Computed values

ordered PbS0.75Se0.25 in R-3m, neutral S vacancy (V_{S}) (site 2 of 2), periodic cell with 32 atoms by rVV10 => cell spin magnetic moment 0.000 Bohr magnetons, largest on-site spin moment 0.000 Bohr magnetons
C2PtU2 in I4/mmm, (110) slab, film thickness 7.4 Å by GGA-PBEsol => average nearest-neighbor distance ⟨dNN⟩ 2.154 Å, film thickness t from the outermost nuclear positions 4.923 Å, min. internuclear distance 2.078 Å
CaSr2Zn9 in C2/m by SevenNet-l3i5 (machine-learned potential) (remark: without LO-TO splitting) => ω_max(Γ) 170 cm^-1
MnO8Sb2Sn in Cmmm by HISS (remark: not the ground state) => largest on-site spin moment 4.400 Bohr magnetons
D024 Pt3Zr, (0001) slab, film thickness 11.5 Å by HSE => vacuum work function 5.02 eV
Hf2Pt2GaBi in I-42d by r²SCAN => V/N 21.0 Å³/atom
IrRh2 in I4_1/amd, (001) slab, film thickness 11.4 Å by optB88-vdW => vacuum work function 5.27 eV
BaCaCdSb2 in Cmc2_1, (100) slab, film thickness 7.1 Å by r2SCAN+D3(BJ)-ATM => EA 3.17 eV
AsGeY2 in Cmcm by PET-OMAD-S (machine-learned potential) => VRH shear modulus G 47.34 GPa, Young's modulus E in the Hill approximation 118.5 GPa, Poisson's ratio (Hill) 0.251, vL (polycrystal) 4.930 km/s, transverse sound velocity vt of the polycrystalline aggregate 2.841 km/s, ΘD (elastic) 330.1 K
CrHf2N6Zr3 in P-3m1 by HSE => largest on-site spin moment 2.193 Bohr magnetons
N5Sc6 in C2/m, (110) slab, film thickness 4.5 Å by GGA-PBEsol => vacuum work function 2.88 eV
CV3 in Pmmn, (100) slab, film thickness 10.4 Å by r²SCAN => average nearest-neighbor distance ⟨dNN⟩ 1.987 Å, film thickness t from the outermost nuclear positions 8.660 Å, min. internuclear distance 1.949 Å
Co3Zn in P-6m2 by HSE => second-order elastic constant C44 30.76 GPa, largest on-site spin moment 2.191 Bohr magnetons
AlCo2Cu3Ni6 in Immm by MACE-MPA-0 (machine-learned potential) => VRH shear modulus G 76.21 GPa, Young's modulus E in the Hill approximation 199.3 GPa, highest zone-center phonon frequency of the computed cell 320.2 cm^-1, energy relative to the composition-weighted average of Ni6Cu5Al and Ni6Co5Al in their Immm forms 21.24 meV/atom, Poisson's ratio (Hill) 0.308, vL (polycrystal) 5.716 km/s
F4OU in R3m, Cl on the F site (Cl_{F}) (site 3 of 3), 1 out of 24 by HSEsol => calculated max. energy gap near EF 3.846 eV, calculated HOMO-LUMO gap 3.846 eV
Al2Cu4Ni in R3m, (11-20) slab, film thickness 6.6 Å by MACE-MPA-0 (machine-learned potential) => γ_surf 1.34 J m⁻²
PtTe in R-3m, Re substituting for Pt, 1 in 14 by r2SCAN+rVV10 => substitutional energy 2.31 eV
Be2SSe in I-42d, As substituting for S, 1 in 8 by r²SCAN => substitutional energy 3.15 eV
InScTe2 in R3m, Bi on the Te site (Bi_{Te}) (site 1 of 2), 1 out of 14 by GGA-PBEsol => substitutional energy 1.41 eV
CuGe2LaNi in I-4m2 by SG4 => density of states N(E) averaged over approximately EF ± 0.2 eV 0.457 states/eV per atom
S6Ta3Te2W in P1, P on the S site (P_{S}) (next to 2 Ta and 1 W), 1 out of 24 by r2SCAN+D3(BJ) => density of states N(E) averaged over approximately EF ± 0.4 eV 0.534 states/eV per atom
CuSiY in P-6m2, neutral Si vacancy (V_{Si}), vs. pure elements, 36 atoms/cell by r²SCAN => formation enthalpy 2.65 eV
AuIn5Pd6 in Immm by GGA-PBEsol => ΔHf -0.49 eV/atom
I6In2KY in R3, neutral I vacancy (V_{I}) (4-fold site), vs. pure elements, 30 atoms/cell by r²SCAN => formation enthalpy 3.14 eV
Al2Se3 in I4_1md by HSE => V/N 27.9 Å³/atom; vs experiment: Al2Se3 (Cc): volume = 24.63 Å³/atom (diffraction)
Ni5Ta in Cmmm, Hf on the Ta site (Hf_{Ta}), 1 out of 6 by GGA-PBEsol (remark: doubtful: two programs disagree under PBEsol) => substitutional energy -0.31 eV
CeCoLaNNi in Imma by SevenNet-l3i5 (machine-learned potential) => ΔHf -0.58 eV/atom
CNiPtY2 in P4/mmm, Pd on the Ni site (Pd_{Ni}), 1 out of 6 by r²SCAN => density of states N(E) averaged over approximately EF ± 0.4 eV 0.466 states/eV per atom
Pd3Sn4 in R-3m, (10-11) surface, 7.3 Å film by r²SCAN => vacuum work function 4.38 eV
ordered Cd0.75Zn0.25Se in Amm2, neutral Zn vacancy (V_{Zn}), vs. pure elements, 32 atoms/cell by r²SCAN => formation enthalpy 3.74 eV
CaPt4Al6 in P-6m2 by r²SCAN => density of states N(E) averaged over approximately EF ± 0.4 eV 0.349 states/eV per atom
InGa3Te2Se2 in P3m1, neutral In-on-Se antisite (site 3 of 4), 48-atom cell by HSE06+D3(BJ) (remark: doubtful: a hybrid seldom loses a moment, so this one has probably kept a false state from its start) => calculated max. energy gap near EF 0.736 eV, calculated HOMO-LUMO gap 0.000 eV, cell spin magnetic moment 0.000 Bohr magnetons, largest on-site spin moment 0.000 Bohr magnetons